When SnCuTi₄C₂ (P-6m2) is calculated with r2SCAN meta-GGA, the volume per atom is 13.9 Å³/atom.
We ran r2SCAN+rVV10 on SnAcCsS₄ (P2₁/m) and found that its volume per atom is 31.5 Å³/atom.
When Cu₂KCs₃P₂ (Pm) is calculated with r2SCAN+rVV10, the volume per atom is 30.5 Å³/atom.
We ran r2SCAN+U on Mn₇SbO₁₂As (Imma) and found that its volume per atom is 12.2 Å³/atom. As measured, Mn7SbO12As (Imma) has a volume of 11.87 Å³/atom (diffraction).
We ran r2SCAN meta-GGA on KGeH₃ (P2₁/m) and found that its volume per atom is 16.8 Å³/atom.
We ran r2SCAN meta-GGA on Mg3Ir2Al (Fd-3m) and found that its volume per atom is 16.7 Å³/atom.
When Pu₂AcLiN₄ (Cmcm) is calculated with r2SCAN meta-GGA, the volume per atom is 14.7 Å³/atom.
When Al₄Pt₃RhCa₂ (P-4m2) is calculated with r2SCAN meta-GGA, the volume per atom is 18.4 Å³/atom.
When SnIn₂Zn (P4/mmm) is calculated with r2SCAN meta-GGA, the volume per atom is 23.6 Å³/atom.
We ran r2SCAN meta-GGA on NpPdNa₂O₆ (R-3) and found that its volume per atom is 12.2 Å³/atom.
We ran r2SCAN meta-GGA on Pd₄RhY₅ (P4/mmm) and found that its volume per atom is 21.1 Å³/atom.
We ran r2SCAN meta-GGA on InMg₃La₄ (R-3m) and found that its volume per atom is 31.2 Å³/atom.
We ran r2SCAN meta-GGA on MgSc₂La₅ (I4mm) and found that its volume per atom is 31.9 Å³/atom.
We ran r2SCAN meta-GGA on AuO (P2₁/c) and found that its volume per atom is 14.8 Å³/atom.
We ran r2SCAN meta-GGA on ZnSr₂Ge₂ (C2/m) and found that its volume per atom is 25.2 Å³/atom.
When KLi3SiS4 (P-1) is calculated with r2SCAN meta-GGA, the volume per atom is 20.7 Å³/atom.
When Y₂LaRb₃S₆ (C2/m) is calculated with r2SCAN+rVV10, the volume per atom is 28.1 Å³/atom.
We ran r2SCAN meta-GGA on Au₂MgSr₂ (P4/mbm) and found that its volume per atom is 28.1 Å³/atom.
When Ga₂AuPdCa (P4/nmm) is calculated with r2SCAN meta-GGA, the volume per atom is 19.3 Å³/atom.
We ran r2SCAN+rVV10 on Tl₃Na₂I₃Br₂ (I4/mmm) and found that its volume per atom is 39.3 Å³/atom.
We ran r2SCAN meta-GGA on FeCrVNb (F-43m) and found that its volume per atom is 13.9 Å³/atom.
When KIn2TiCl6 (P-1) is calculated with r2SCAN+U+rVV10, the volume per atom is 28.4 Å³/atom.
We ran r2SCAN+rVV10 on MnNa₂KS₄ (I-42m) and found that its volume per atom is 24.7 Å³/atom.
When Zr₂Sc₂SbAs (I4mm) is calculated with r2SCAN meta-GGA, the volume per atom is 21.5 Å³/atom.